DFT results

formula & symmetry & system & theory & average volume per atom [Å^3/atom] & expt. \\
\hline
KNa$_2$P & No. 59 & - & DFT-PBEsol & 28 & - \\
Ag$_2$AlBS$_4$ & No. 82 & +1.5% biaxial strain in the (001) plane & DFT-r2SCAN & 19 & - \\
YN$_2$ & No. 15 & - & BLYP & 13 & - \\
Hg$_2$Zn$_4$S$_3$Se$_3$ & No. 156 & - & vdW-DF3-opt2 & 23 & - \\
ceria (CeO2) & Fm-3m & -1.5% uniaxial strain along [001] & DFT-r2SCAN & 13 & unstrained CeO2 (Fm-3m): volume = 13.18 Å³/atom (298 K, diffraction) \\
BaVN$_3$ & No. 63 & - & DFT-r2SCAN & 16 & - \\
Mg3AlB8 & P6/mmm & - & DFT (LDA) & 9 & - \\
KPbF$_3$ & No. 59 & - & DFT-r2SCAN & 20 & - \\
ZnS & R3m & +3% biaxial strain in the (0001) plane & DFT-HSE06 & 21 & unstrained ZnS (16-layer polytype, P63mc): volume = 19.78 Å³/atom (diffraction) \\
Ru5Ge & P2/m & - & HSEsol & 13 & - \\
Ga$_4$AlP$_2$Bi$_2$Sb & No. 8 & - & PET-MAD-S 1.6 (machine-learned potential) & 26 & - \\
Zr$_2$TiC & No. 187 & - & SevenNet-0 (machine-learned potential) & 18 & - \\
SnSi7 & R3m & -3% biaxial strain in the (0001) plane & DFT-r2SCAN & 21 & - \\
ordered Hg$_{0.4}$Zn$_{0.6}$S$_{0.6}$Te$_{0.4}$ & No. 160 & - & DFT-r2SCAN & 26 & - \\
wurtzite magnesium telluride & No. 186 & - & r2SCAN+D3(BJ) & 33 & volume = 33.00 Å³/atom (diffraction) \\
Ba$_3$BeN$_2$O & No. 123 & - & DFT-PBEsol & 20 & - \\